{"compound": "K3NiCrO4", "space_group": "Cmcm, No. 63", "method": "r2SCAN meta-GGA", "largest spin moment on one atom [μB]": 2.960}
{"compound": "Mo12NiSi3", "space_group": "Pmmm, No. 47", "method": "DFT (PBE)", "largest spin moment on one atom [μB]": 0.000}
{"compound": "grattarolaite (Fe3PO7)", "lab value": "ordered moment 4.14 μB (rhombohedral, for Fe, neutron powder diffraction)", "method": "r2SCAN meta-GGA", "remark": "not the ground state", "largest spin moment on one atom [μB]": 4.166}
{"compound": "HfTi2VO8", "space_group": "Imm2", "method": "r2SCAN meta-GGA", "largest spin moment on one atom [μB]": 0.990}
{"compound": "MnHg3OF6", "space_group": "P63mc", "method": "r2SCAN meta-GGA", "largest spin moment on one atom [μB]": 4.560}
{"compound": "CsHgFeF6", "space_group": "Imma, No. 74", "method": "PBE+U", "largest spin moment on one atom [μB]": 4.410}
{"compound": "MnS", "space_group": "P6_3/mmc, No. 194", "lab value": "MnS (Fm-3m): ordered moment 4.54 μB (for Mn, at 4.2 K, by neutron diffraction)", "method": "DFT (PBE)", "largest spin moment on one atom [μB]": 3.935}
{"compound": "Eu2YNi9Ga6", "space_group": "P6/mmm, No. 191", "method": "PBE+U", "largest spin moment on one atom [μB]": 6.700}
{"compound": "SrMnV3O10", "space_group": "P-1, No. 2", "method": "PBE+U", "largest spin moment on one atom [μB]": 2.870}
{"compound": "NiAs-type MnSe", "system": "(0001) biaxial strain, ε = -2%", "method": "DFT (PBEsol)", "largest spin moment on one atom [μB]": 3.705, "energy relative to the unstrained cell [meV/atom]": 4.552, "mean in-plane stress, positive in tension [GPa]": -2.091}
{"compound": "Ce2YScO6", "space_group": "P3m1, No. 156", "system": "under 2 GPa", "method": "DFT (PBEsol)", "largest spin moment on one atom [μB]": 0.884}
{"compound": "rutile FeF2", "space_group": "P42/mnm", "lab value": "ordered moment 4.05 μB (for Fe, at a low temperature)", "method": "r2SCAN meta-GGA", "largest spin moment on one atom [μB]": 3.683}
{"compound": "MgNi2O4", "space_group": "I4_1/amd, No. 141", "method": "PBE+U", "largest spin moment on one atom [μB]": 1.170}
{"compound": "Cu2V3NbO8", "space_group": "R-3m", "method": "PBE+U", "largest spin moment on one atom [μB]": 1.880}
{"compound": "Tl2Cr2As2O7", "space_group": "P1, No. 1", "method": "PBE+U", "largest spin moment on one atom [μB]": 2.990}
{"compound": "MnZnSe2", "space_group": "P3m1, No. 156", "system": "(11-20) biaxial strain, ε = -2.4%", "method": "AM05", "largest spin moment on one atom [μB]": 4.629, "energy relative to the unstrained cell [meV/atom]": 6.678, "mean in-plane stress, positive in tension [GPa]": -1.754}